Task: estimate the PBEsol result for orthorhombic intermetallic Ag5AuIn2 [#21] ([010] axis strained uniaxially by -0.8%).
Answer: largest Ag–ligand distance in the first coordination shell 2.941 angstrom and average transverse strain 0.327 %

Task: estimate the PBEsol result for hexagonal Fe2Ge.
Answer: unit cell dimension a 4.071 angstrom, unit cell dimension c 4.932 angstrom, density 8.649 g/cm^3 and ⟨dNN⟩ 2.389 angstrom
When it is measured, a = 4.03, c = 5.02 Å (NiAs type, composition may deviate from nominal).

Q: What does LAK give for orthorhombic hafnium vanadium oxide HfVO4 [#31]?
A: The net spin moment is 0.17 μB/atom.

Q: What does PBEsol give for monoclinic indium scandium aluminum nitride InSc3AlN5 [#8]?
A: The mean atomic volume is 10.9 Å^3/atom.

Task: estimate the PBE+D3(BJ) result for trigonal VMo2S3Se3 [#156].
Answer: enthalpy of formation -0.85 eV per atom

Task: estimate the PBE result for trigonal Zn2SSe [#156] ((0001) in-plane biaxial strain of +1%).
Answer: unit cell dimension a 3.985 angstrom, unit cell dimension c 19.27 angstrom, density 4.546 g/cm^3, ⟨dNN⟩ 2.400 angstrom, smallest first-neighbour distance of zinc 2.355 angstrom and largest Zn–ligand distance in the first coordination shell 2.485 angstrom

Task: estimate the EAM (force field) result for hexagonal intermetallic FeCo2Ni [#187].
Answer: elastic stiffness coefficient c44 50.94 GPa, Poisson's ratio (Hill) 0.347, longitudinal sound velocity vl (polycrystalline) 5.279 km s⁻¹, transverse elastic wave velocity in the polycrystal 2.558 km s⁻¹ and Debye temperature from elastic wave velocities 383.1 K

Task: estimate the LDA result for orthorhombic intermetallic NbW [#65] (remark: without LO-TO splitting).
Answer: highest phonon wavenumber at q = 0 (without LO–TO splitting) 243 cm⁻¹

Task: estimate the PBEsol result for cubic potassium hexachlorostannate.
Answer: electron effective mass m* 0.44 m0

Task: estimate the PBE result for Pb2ZrTiO6 [Pmm2] (-0.75% biaxial strain in the (100) plane).
Answer: strain-induced change in total energy 0.978 meV per atom and average in-plane stress (tensile positive) -1.281 GPa

Q: What does PBE+U give for orthorhombic intermetallic GdRhGa [#62]?
A: The enthalpy of formation is -0.83 eV per atom.

Q: What does RPBE give for cubic RbF (rubidium fluoride) [#216]?
A: The mean atomic volume is 33.0 Å^3/atom.
In experiments on RbF (Fm-3m), the volume is 22.43 Å³/atom (diffraction).